{"compound": "BaHf4S8", "space_group": "No. 166", "method": "r2SCAN+rVV10", "theoretical band gap [eV]": 0.00}
{"compound": "ScO2 (scandium dioxide)", "space_group": "No. 12", "method": "HSE06", "theoretical band gap [eV]": 5.23}
{"compound": "BeTe", "space_group": "F-43m", "system": "start: r²SCAN", "method": "GW (G0W0 from r2SCAN)", "theoretical band gap [eV]": 3.23, "expt.": "band gap = 2.8 eV (indirect)"}
{"compound": "triclinic CaSi2O5", "method": "HSE06", "theoretical band gap [eV]": 7.03}
{"compound": "Al2W3O12", "space_group": "Pbcn", "method": "HSE06", "theoretical band gap [eV]": 6.12}
{"compound": "Lu2MgNi9", "space_group": "R3m", "method": "r2SCAN", "theoretical band gap [eV]": 0.00}
{"compound": "TlVO3", "space_group": "Pbcm", "method": "an optimally tuned hybrid with spin-orbit coupling", "theoretical band gap [eV]": 5.29}
{"compound": "ordered ZnGe0.5Si0.5Sb2", "space_group": "No. 82", "method": "HSE06", "theoretical band gap [eV]": 0.71}
{"compound": "K16ZrSi7Se8S16", "space_group": "No. 8", "method": "HSE06", "theoretical band gap [eV]": 3.28}
{"compound": "Rh4SnSb3", "space_group": "No. 6", "method": "r2SCAN", "theoretical band gap [eV]": 0.00}
{"compound": "alpha-Zn2V2O7", "space_group": "C2/c", "method": "r2SCAN", "theoretical band gap [eV]": 2.80}
{"compound": "Mn3Pd5", "space_group": "No. 65", "method": "PBEsol", "theoretical band gap [eV]": 0.00}
{"compound": "Al2CS", "space_group": "No. 164", "method": "HSE06", "theoretical band gap [eV]": 3.36}
{"compound": "AgTaWO6", "space_group": "No. 146", "method": "DD-r2SCANH with spin-orbit coupling", "theoretical band gap [eV]": 3.12}
{"compound": "CsDyZnSe3", "space_group": "No. 63", "method": "HSE06", "remark": "4f levels left out", "theoretical band gap [eV]": 3.01}
{"compound": "SnTe7S16", "space_group": "No. 166", "method": "HSE06+D3", "theoretical band gap [eV]": 0.87}
{"compound": "TaCd8GaSn4Ge2P16", "space_group": "No. 82", "system": "spin-restricted", "method": "r2SCANh", "theoretical band gap [eV]": 1.43}
{"compound": "Hg8Zn7TiO16", "space_group": "C2/m", "method": "r2SCANh", "theoretical band gap [eV]": 0.00}
{"compound": "ordered BiSI0.5Cl0.5", "space_group": "No. 25", "method": "HSE06", "theoretical band gap [eV]": 1.88}
{"compound": "Ba3SrTa2O9", "space_group": "No. 164", "method": "r2SCAN", "theoretical band gap [eV]": 3.99}
{"compound": "LiAlTiO4", "space_group": "No. 95", "method": "DD-r2SCANH", "theoretical band gap [eV]": 5.88}
{"compound": "Li2CdGeS4", "space_group": "No. 31", "method": "HSE06", "theoretical band gap [eV]": 3.47, "expt.": "band gap = 3.1 eV (powder, diffuse reflectance)"}
{"compound": "Zn2ScSbO6", "space_group": "No. 146", "method": "r2SCAN", "theoretical band gap [eV]": 3.35}
{"compound": "Ag2ZnSiS4", "space_group": "I-42m", "method": "an optimally tuned hybrid with spin-orbit coupling", "theoretical band gap [eV]": 2.82, "expt.": "Ag2ZnSiS4 (Pc): optical gap = 3.28 eV (at an unstated temperature, by diffuse reflectance spectroscopy)"}
{"compound": "zircon-type hafnium orthosilicate", "method": "PBE0", "theoretical band gap [eV]": 8.02, "expt.": "HfSiO4 (amorphous): band gap = 6.0 eV"}
{"compound": "Sr2NiSi", "space_group": "No. 63", "method": "r2SCAN", "theoretical band gap [eV]": 0.00}
{"compound": "Cs8Au8CrI15Br8", "space_group": "No. 1", "method": "HSE06", "theoretical band gap [eV]": 0.00}
{"compound": "CuCrP2Te6", "space_group": "No. 5", "method": "HSE06", "theoretical band gap [eV]": 0.66}
{"compound": "Ca8Mn8HfSi7O32", "space_group": "No. 8", "method": "HSE06", "theoretical band gap [eV]": 4.05}
{"compound": "Ba4Bi2O", "space_group": "No. 107", "method": "HSE06", "theoretical band gap [eV]": 1.11}
{"compound": "LaGeS3", "space_group": "No. 14", "system": "start: r²SCAN", "method": "GW (G0W0 from r2SCAN)", "theoretical band gap [eV]": 3.53}
{"compound": "GeCN3H6I3", "space_group": "No. 14", "method": "HSE06", "theoretical band gap [eV]": 3.24}